1. fcc Ca: DFT (PBEsol) volume 40.6 Å³/atom; vs experiment: volume = 43.93 Å³/atom (298 K, diffraction)
2. ordered In0.5Al0.5N [R3m]: DFT (PBEsol) volume 12.9 Å³/atom
3. zinc-blende ZnTe: DFT (PBEsol) volume 27.9 Å³/atom; vs experiment: volume = 28.22 Å³/atom (diffraction)
4. KF [Fm-3m]: DFT (PBEsol) volume 18.7 Å³/atom; vs experiment: volume = 19.11 Å³/atom (diffraction)
5. ScInN2 [P4/mmm]: PET-MAD-S 1.6 (machine-learned potential) volume 12.0 Å³/atom
6. wurtzite ZnO [P63mc], -0.8% biaxial strain in the (0001) plane: rigid-ion Morse (force field) volume 11.6 Å³/atom; vs experiment: unstrained ZnO (P63mc): volume = 11.90 Å³/atom (298 K, diffraction)
7. CdHgS2 [P3m1], at 2 GPa: PET-OMAD-S (machine-learned potential) volume 24.3 Å³/atom
8. AlB2-type TaB2 [P6/mmm]: DFT (PBE) volume 9.2 Å³/atom; vs experiment: volume = 8.93 Å³/atom (diffraction)
9. L12 ScPt3 [Pm-3m]: r2SCAN meta-GGA volume 15.7 Å³/atom; vs experiment: volume = 15.50 Å³/atom (diffraction)
10. rock-salt SrS [Fm-3m]: PET-OMAD-S+D3(BJ) (machine-learned potential) volume 25.6 Å³/atom; vs experiment: volume = 27.27 Å³/atom (diffraction)
11. BaTiF6 (barium titanium fluoride) [R-3m]: r2SCAN meta-GGA volume 14.3 Å³/atom
12. C [Fd-3m], +1% biaxial strain in the (001) plane: DFT (PBEsol) volume 5.7 Å³/atom; vs experiment: unstrained C (Fd-3m): volume = 5.67 Å³/atom (303 K, diffraction)
13. NbTiMo intermetallic [I4mm]: SevenNet-l3i5 (machine-learned potential) volume 16.7 Å³/atom
14. C11b Ti2Pd, (001) in-plane biaxial strain of -0.75%: MEAM (force field) (remark: doubtful: it relaxed to a cell whose proportions differ from the given one's by over 8%) volume 16.0 Å³/atom; vs experiment: unstrained Ti2Pd (I4/mmm): volume = 16.00 Å³/atom (diffraction)
15. BaMg2Bi2 intermetallic [P-3m1]: AM05 volume 33.8 Å³/atom; vs experiment: volume = 33.63 Å³/atom (diffraction)
16. zinc-blende CdS [F-43m], (001) in-plane biaxial strain of -2.4%: PET-MAD-S 1.6 (machine-learned potential) volume 25.0 Å³/atom; vs experiment: unstrained CdS (F-43m): volume = 24.81 Å³/atom (diffraction)